Calculated properties

monoclinic Ca2HgBr6 in C2/m, #12, neutral antisite mercury on the calcium sublattice, 27-atom simulation cell
functional: HISS
theoretical largest E_g near the Fermi energy: 3.426 eV
theoretical energy gap between occupied and unoccupied states: 3.426 eV

tetragonal Li2TlAsS4 in I-42m, #121
functional: DFT-PBEsol
bulk modulus B_0: 31 GPa

NbNiSi in Pnma, (001) surface, 10.5 Å film
functional: DFT-PBEsol
γ_surf: 3.00 J/m^2

tetragonal Fe8Pt (100) in I4/mmm, #139, film 12.8 angstroms in thickness
functional: MEAM (force field)
γ_surf: 2.50 J/m^2

KAt in Fm-3m, neutral At vacancy, 32-atom cell
functional: DFT-r2SCAN
avg. 1NN radial relaxation around the defect (+ outward, − inward): -0.038 Å
greatest distance moved by any host atom: 0.038 Å

orthorhombic Pb8SSe7 in Pmmm, #47, neutral antisite sulfur on the selenium sublattice (site 2 of 4), 32-atom cell, μ_i = μ_i(pure element)
functional: AM05
remark: doubtful: it includes the strain energy of another functional's geometry
E_f: 0.19 eV

hexagonal LaH3O3 (0001), film 5.7 angstroms in thickness
functional: HISS
electron affinity (EA): 0.92 eV

Hf8Sn in I4/mmm, (101) surface, 7.8 Å film
functional: DFT-r2SCAN
near-Fermi-level density of states (DOS, window half-width ≈ 0.2 eV): 1.235 states/eV per atom

tetragonal BaIr4In6 in I-42m, #121
functional: DFT-PBEsol
near-Fermi-level density of states (DOS, window half-width ≈ 0.4 eV): 0.669 states/eV per atom
Hill shear modulus: 33.56 GPa
E_VRH: 91.52 GPa
C11: 151.4 GPa
C12: 87.47 GPa
C13: 90.93 GPa

cubic UAs (001) in Fm-3m, #225, film 11.4 angstroms in thickness
functional: r²SCAN+SOC
near-Fermi-level density of states (DOS, window half-width ≈ 0.2 eV): 1.623 states/eV per atom
largest single-site spin moment (m_max): 2.343 μ_B
largest single-atom μ_orb (magnitude): 1.849 μ_B

Sc2W2C3 in C2/m, (110) surface, 9.1 Å film
functional: DFT-PBEsol
near-Fermi-level density of states (DOS, window half-width ≈ 0.2 eV): 0.595 states/eV per atom

tetragonal GdVO4 in I4_1/amd, #141
functional: PET-OMat-S (machine-learned potential)
cell volume per atom: 14.2 Å^3/atom
expt.: volume 13.86 Å³/atom (293 K, diffraction)